According to r2SCAN+rVV10, As2TeS2 (space group P21) has an atomic volume of 26.5 A^3/atom.

According to r2SCAN, VMo4GeB2 (space group I4/mcm) has an atomic volume of 12.5 A^3/atom.

As measured, LaCuO3 (P4/mmm) has a volume of 11.59 Å³/atom (diffraction). According to r2SCAN+U, LaCuO3 (space group Cmcm) (no spin) has an atomic volume of 14.9 A^3/atom.

At the r2SCAN+U level, MgBeO2 (space group P3m1) shows an atomic volume of 8.5 A^3/atom.

At the r2SCAN level, LaO(O2) (space group Cmcm) shows an atomic volume of 13.5 A^3/atom.

In experiments on K2NiP2 (Cmcm), the volume is 24.76 Å³/atom (diffraction). According to r2SCAN, K2NiP2 (space group Cmcm) has an atomic volume of 24.4 A^3/atom.

According to r2SCAN, Y2Zr3N6 (space group C2/m) has an atomic volume of 14.1 A^3/atom.

At the r2SCAN level, Ag3InO6 (space group R-3m) shows an atomic volume of 15.4 A^3/atom.

At the HSE06+D3 level, BeCdSn2As4 (space group I-42m) shows an atomic volume of 23.9 A^3/atom.

Measurements on Ti2O3 (R-3c) find a volume of 10.44 Å³/atom (diffraction). According to r2SCAN, Ti2O3 (space group C2/m) has an atomic volume of 10.5 A^3/atom.

In the lab, In2Si2O7 (C2/m) shows a volume of 11.89 Å³/atom (300 K, diffraction). According to r2SCAN, In2Si2O7 (space group P41212) has an atomic volume of 11.2 A^3/atom.

According to r2SCAN+rVV10, Hg2Se5 (space group C2) has an atomic volume of 26.4 A^3/atom.

At the r2SCAN level, Li2Ni19Si6O32 (space group R3m) shows an atomic volume of 9.2 A^3/atom.

According to r2SCANh, ZrZnPN (space group P3m1) has an atomic volume of 15.6 A^3/atom.

According to r2SCAN, CaLaO2 (space group R-3m) has an atomic volume of 15.4 A^3/atom.

At the r2SCAN level, ordered Sc2Hf0.5Ti0.5N3 (space group C2/m) shows an atomic volume of 11.0 A^3/atom.